MACE-MPA-0 (machine-learned potential) predicts that MgSiO3 (space group C2/m, monoclinic) has a volume of 9.4 Å³/atom. In experiments on MgSiO3 (Pbca), the volume is 10.42 Å³/atom (diffraction).

DFT (PBE) predicts that TaVO5 (space group I4mm) has a volume of 17.4 Å³/atom. In the lab, TaVO5 (Pnma) shows a volume of 16.19 Å³/atom (diffraction).

DFT (PBE) gives C11b Hf2Cu a volume of 18.9 Å³/atom. As measured, it has a volume of 18.64 Å³/atom (diffraction).

DFT (PBEsol) predicts that SnGeCS (space group R3m, rhombohedral) has a volume of 19.1 Å³/atom.

PET-MAD-S 1.6 (machine-learned potential) predicts that Ca2PtZn (space group Amm2, orthorhombic) (uniaxially strained by -1.6% along [010]) has a volume of 24.2 Å³/atom.

CHGNet 0.3.0 (machine-learned potential) gives Cu2InGaSe4 (space group I-4, tetragonal) (ε_biax = -1.5% in the (100) plane) a volume of 23.8 Å³/atom.

DFT (PBE) predicts that Zr2Ti4NbN7 (space group R-3m, rhombohedral) (ε_biax = +1.5% in the (0001) plane) has a volume of 10.7 Å³/atom.

DFT (PBE) gives Mn4ZnO8 (space group C2/m, monoclinic) a volume of 11.4 Å³/atom.

PET-OMat-S (machine-learned potential) gives WMoSi4 (space group C2/m) (-2% uniaxial strain along [100]) a volume of 13.5 Å³/atom.

PET-OMat-S (machine-learned potential) gives SnGe7Si2 (space group R3m, rhombohedral) (ε_biax = +1.5% in the (0001) plane) a volume of 24.9 Å³/atom.

DFT (PBEsol) gives ScAlIn2O6 (space group R3, rhombohedral) (ε_biax = +1.2% in the (10-10) plane) a volume of 11.4 Å³/atom.

vdW-DF-C09 predicts that HfTiGe2 (space group Cmmm, orthorhombic) (uniaxially strained by -1.5% along [010]) has a volume of 17.1 Å³/atom.